DFT results

At the PET-OMat-S (machine-learned potential) level, orthorhombic ordered Ta0.5Nb0.5N (space group Amm2) shows an arithmetic mean of the Voigt and Reuss shear moduli of 178.4 GPa, a modulus of elasticity (Hill average) of 455.0 GPa, a largest normal-mode wavenumber at the simulation cell's Brillouin-zone center of 642.4 cm^-1, a mixing energy relative to NbN and TaN in the P63/mmc structure of -9.652 meV/atom, a Poisson's ratio (Voigt–Reuss–Hill average) of 0.275 and a longitudinal wave speed c_L in a polycrystal of 7.056 km/s.
According to MACE-MPA-0 (machine-learned potential), Hg3SSe2 (space group P3m1) has a minimum optical phonon frequency ω_min at the Γ point (imaginary modes negative) of 15.57 cm^-1.
According to SevenNet-0 (machine-learned potential), monoclinic P6Si5Sn (space group Cm) (remark: doubtful: it includes the strain energy of another functional's geometry) has an enthalpy of formation of -0.11 eV/atom.
At the PBEsol level, Ga2Al2P3Sb (space group P3m1) shows a K_0 of 74 GPa.
At the r2SCAN level, chalcopyrite As2SiZn shows a calculated density of 4.706 g/cm3, a mean nearest-neighbor separation of 2.387 Å, a lattice parameter a of 5.606 Å, a unit cell dimension c of 10.93 Å and an As–neighbour distance averaged over the 4 closest atoms of 2.408 Å. When it is measured, the density is 4.69 g/cm³ (298 K, pycnometry) and a = 5.61, c = 10.88 Å.
According to r2SCAN, trigonal Ag3In2 (space group P-3m1) has a lattice parameter a of 4.626 Å, a unit cell dimension c of 5.687 Å, a calculated density of 8.717 g/cm3 and a mean nearest-neighbor separation of 2.818 Å.
According to HSE06, cubic CrMnNb2 (space group Fm-3m) (-1% uniaxial strain parallel to [001]) has a near-Fermi-level density of states (DOS, window half-width ≈ 0.2 eV) of 0.688 states/eV per atom, a mean Fermi speed of 4.896 10⁵ m/s, a strain energy of 1.653 meV/atom and a uniaxial stress (+ tensile, − compressive) of -4.008 GPa.
At the LDA level, monoclinic BiO2S4Y3 (space group Cm) (remark: doubtful: it includes the strain energy of another functional's geometry) shows a mixing energy relative to Bi2OS2 and Y2OS2 in the Ibam structure of 5.478 meV/atom.
According to SCAN0, tetragonal ordered Ga0.2Al0.8Sb (space group I-4m2) has a computed minimum direct band gap of 2.112 eV. As measured, Ga0.2Al0.8Sb (alloy, F-43m) has a band gap of 1.49 eV (300 K, cast ingot, p-type 8.6e17 to 2.8e18 cm-3, optical).
According to PBEsol, rhombohedral Au2BaGa (space group R-3m) (in the BaCu2Ga lattice) (remark: doubtful) has a c-axis unscreened plasma energy of 3.365 eV.
According to r2SCAN+D3(BJ)-ATM, LiPd2In (space group Fm-3m) has a V/N of 15.3 A^3/atom.
According to r2SCAN, monoclinic CuSSe2SnY (space group Cc) (ε_biax = +1.2% in the (100) plane) (remark: without LO-TO splitting) has a highest phonon wavenumber at q = 0 (without LO–TO splitting) of 269 cm^-1.
At the Stillinger-Weber (force field) level, rhombohedral ordered Hg0.8Zn0.2S0.6Se0.4 (space group R3m) (remark: without LO-TO splitting) shows a highest phonon wavenumber at q = 0 (without LO–TO splitting) of 403 cm^-1.
According to HSE06, Cu3GeS4 (space group I-42m) (on the lattice of Ag3GeS4) has a computed energy band gap of 0.00 eV.
At the HSE06 level, MgZrZn2 (space group P4/mmm) (remark: without LO-TO splitting) shows a highest phonon wavenumber at q = 0 (without LO–TO splitting) of 232 cm^-1.
According to MACE-MPA-0 (machine-learned potential), tetragonal BaCu2O2 (space group I4_1/amd) has an enthalpy of formation of -1.43 eV/atom.
According to HSE06, cubic O6Ra2SnZr (space group Fm-3m) has a computed minimum direct band gap of 5.514 eV.
At the LDA level, orthorhombic MgO3V (space group Cmcm) (ε_biax = -0.8% in the (100) plane) shows a highest spin magnetic moment among all atomic sites of 1.097 μB.
According to r2SCAN, orthorhombic ordered Hg0.25Mg0.75Te (space group Amm2) (+1% uniaxial strain parallel to [001]) has a first-shell Hg bond distance (max.) of 2.854 Å and an avg. transverse strain ε_T of -0.394 %.
At the HSE06 level, orthorhombic AsCo5 (space group Cmmm) (remark: doubtful: the cell isn't fully relaxed) shows an enthalpy of formation of -0.10 eV/atom.
According to MN12-SX, trigonal Al2C2Sr (space group P-3m1) has a computed energy band gap of 1.16 eV.
At the PET-OMat-S (machine-learned potential) level, tetragonal ordered InP0.4As0.4Sb0.2 (space group I-4m2) shows a V/N of 29.6 A^3/atom.
At the r2SCAN level, trigonal H6LiNa2Rh (space group P-3m1) (ε_biax = -0.8% in the (0001) plane) (remark: without LO-TO splitting) shows a highest phonon wavenumber at q = 0 (without LO–TO splitting) of 1922 cm^-1.
At the PET-MAD-S 1.6 (machine-learned potential) level, LuNbN2 (space group P63/mmc) shows a V/N of 11.7 A^3/atom.
According to PBEsol, K2TeBr4I2 (space group I4/m) (-3% biaxial strain in the (001) plane) has a V/N of 34.3 A^3/atom.
At the r2SCAN+rVV10 level, 1T-HfS2 shows a V/N of 22.3 A^3/atom.
According to PBEsol, tetragonal ordered Sc0.25In0.25Al0.5N (space group P-4m2) has an ε_s of 10.9.
According to PBEsol, trigonal Mn2O6Zr (space group P-31m) (at a pressure of 7.5 GPa) (remark: not the ground state) has a highest spin magnetic moment among all atomic sites of 2.466 μB.
At the MACE-MPA-0 (machine-learned potential) level, tetragonal Al2FeNi (space group P4/mmm) (in the FePdAl2 lattice) shows a minimum optical phonon frequency ω_min at the Γ point (imaginary modes negative) of 128.0 cm^-1.
At the PBEsol level, tetragonal Cd3MnSe4 (space group P-42m) shows an electron effective mass m* of 0.11 m0.
At the r2SCAN level, tetragonal Ba4IPTe2 (space group I4/mmm) shows a hole eff. mass (directional harmonic avg.) of 0.641 m0.
According to PET-OMAD-S (machine-learned potential), KLiZnO2 (space group P3m1) (remark: without LO-TO splitting) has a highest phonon wavenumber at q = 0 (without LO–TO splitting) of 548 cm^-1.